Simulation summary

DD-r2SCANH gives CaHfMgN4Zr (space group #10) a theoretical band gap Eg of 1.90 eV.
HSE06 hybrid DFT gives Cd4S2SeTe (space group #8) a theoretical band gap Eg of 1.17 eV.
r2SCAN+D3(BJ) gives K3O4Sr2Tl (space group #8) a theoretical band gap Eg of 1.85 eV.
DFT-LDA predicts that F5K2Sc (space group #123) has a theoretical band gap Eg of 6.46 eV.
DFT (PBEsol) gives AlKSe2 (space group #122) a theoretical band gap Eg of 2.61 eV.
HSE06 hybrid DFT gives AgO4ScSn (space group #82) a theoretical band gap Eg of 3.06 eV.
r2SCAN meta-GGA gives HfTiNbN3 (space group I4mm) a theoretical band gap Eg of 0.00 eV.
DFT (PBEsol) gives Ag2InZn (space group #119) a theoretical band gap Eg of 0.00 eV.
HSE06 hybrid DFT predicts that BaCaCu (space group #129) has a theoretical band gap Eg of 0.00 eV.
HSE03 predicts that AgCo2CuO4 (space group #187) has a theoretical band gap Eg of 1.95 eV.
r2SCAN+D3(BJ) predicts that AlGa2InP4 (space group #156) has a theoretical band gap Eg of 1.47 eV.
HSE06 hybrid DFT gives Al3InN3Sb (space group #6) a theoretical band gap Eg of 0.00 eV.
SCAN predicts that B5N4Sb (space group #119) has a theoretical band gap Eg of 0.00 eV.
WC gives TiAuAl (space group F-43m) (on the lattice of ZrAuAl) a theoretical band gap Eg of 0.59 eV.
HISS gives Hf3S4Te2 (space group #12) ((100) in-plane biaxial strain of +2%, no out-of-plane cell relaxation) (remark: doubtful) a theoretical band gap Eg of 0.33 eV.
As measured, BaO3Os (Pm-3m) at ambient pressure has a band gap of 0 eV (a metal, no gap). DFT (PBEsol) predicts that BaO3Os (space group #221) (pressure: 12 GPa) has a theoretical band gap Eg of 0.00 eV.